Simulation summary

Crystal & Space group & experimental value & Functional & Theoretical band gap [eV] \\
\hline
monoclinic Hg$_2$MoO$_4$ & P2/c, #13 & - & HSE & 2.99 \\
Sn2Ge3Te5 & R3m & - & HSE & 0.64 \\
orthorhombic WSb$_2$O$_6$ & Fmm2, #42 & WSb2O6 (P-1): band gap = 2.42 eV (nanostructure, UV-vis absorption edge of a suspension) & G0W0 with spin-orbit coupling & 3.88 \\
Ti5O4N3 & C2/m & - & r²SCAN & 0.00 \\
trigonal TiSi$_3$C$_4$ & P3m1, #156 & - & HSE & 2.05 \\
orthorhombic LaRu$_2$RhB$_2$ & Pmma, #51 & - & r²SCAN & 0.00 \\
tetragonal CuBTe$_2$ & I$\bar{4}$2d, #122 & - & an optimally tuned hybrid with spin-orbit coupling & 1.72 \\
rhombohedral SrAl$_2$Ge$_2$As$_2$ & R$\bar{3}$m, #166 & - & HSE & 0.47 \\